Calculated properties

DFT-PBEsol gives NaN3 in C2/m a volume of 14.5 Å³/atom. hybrid DFT (HSE06) gives CdHg3S3Se in R3m a volume of 26.7 Å³/atom. DFT-PBEsol predicts that BeAlGaTe3Se in P1 has a volume of 26.5 Å³/atom. Stillinger-Weber (force field) predicts that Zn2Hg4Se5Te in P3m1 (+3% biaxial strain in the (10-10) plane) has a volume of 27.8 Å³/atom. SG4 gives CaYNi2 intermetallic in P4/mmm a volume of 19.1 Å³/atom. PET-OMat-S (machine-learned potential) gives MoNi5 intermetallic in P-62m a volume of 11.5 Å³/atom. DFT (r2SCAN) predicts that IrCu8 in I4/mmm (+0.75% uniaxial strain along [110]) has a volume of 11.8 Å³/atom. TM predicts that MoPd2 intermetallic in Immm has a volume of 14.7 Å³/atom. PBEsol+D3(BJ) predicts that strontium calcium oxide (SrCa3O4) in Pm-3m (biaxially strained by +2% in the (001) plane) has a volume of 14.5 Å³/atom. DFT (LDA) predicts that calcium magnesium sulfide (CaMgS2) in P4/mmm has a volume of 19.5 Å³/atom. DFT (LDA) gives BaMg2Cu2 intermetallic in I4/mmm (-1.5% strain applied along the [001] axis) a volume of 21.7 Å³/atom. SOGGA predicts that NaCuHgSnSe4 in I-4 has a volume of 26.7 Å³/atom. SOGGA11 gives SnGeHfO6 in P312 a volume of 11.4 Å³/atom. r2SCAN+SOC predicts that titanium germanide (TiGe) in Cmcm has a volume of 16.0 Å³/atom. Measurements on InNbO4 (P2/c) find a volume of 11.96 Å³/atom (diffraction). hybrid DFT (HSE06) predicts that wolframite-type InNbO4 has a volume of 12.0 Å³/atom. DFT (r2SCAN) predicts that zirconium copper phosphide (Zr2CuP) in Amm2 has a volume of 17.1 Å³/atom.